When zircon-type ScVO₄ [I4₁/amd, tetragonal] is calculated with AM05, the computed band gap is 2.71 eV. Experimentally, ScVO4 (I41/amd) has an optical gap of 3.49 eV (77 K, lowest band of the luminescence excitation spectrum).
When Bi₂CN₂O₂ [P-3m1, trigonal] (-1.2% (10-10) biaxial strain) is calculated with BEEF-vdW, the energy relative to the unstrained cell is 2.238 meV/atom and the mean in-plane stress, positive in tension is -1.697 GPa.
We ran GGA-PBEsol on Fe₃PtPd₂Ni₂ [Amm2, orthorhombic] (+1% (010) biaxial strain) and found that its lattice constant a is 2.658 Å, its lattice constant b is 14.59 Å, its lattice constant c is 5.244 Å, its density is 11.32 g/cm³, its mean distance to the nearest neighbour is 2.512 Å and its shortest distance from Fe to its first shell of neighbours is 2.455 Å.
We ran GGA-PBEsol on Mn₂GaAl [P4/mmm, tetragonal] and found that its net moment is 0.91 μB/atom.
We ran MS2 on MgCu₂SiSSe₃ [Cm, monoclinic] (+0.8% (001) biaxial strain) and found that its mean electron mass is 0.18 m_e.
When SiC₂N₄ [Pn-3m, cubic] is calculated with evGW@r2SCAN, the median energy of the optical transitions is 10.46 eV.
When Sc₃Ni₂Hg [P4/mmm, tetragonal] is calculated with r²SCAN, the lattice constant a is 3.215 Å, the lattice constant c is 10.15 Å, the density is 7.170 g/cm³ and the mean distance to the nearest neighbour is 2.783 Å.
We ran vdW-DF2 on Ti₆NiAs₂ [P-62m, hexagonal] (remark: doubtful: it includes the strain energy of another functional's geometry) and found that its energy of formation is -0.45 eV/atom.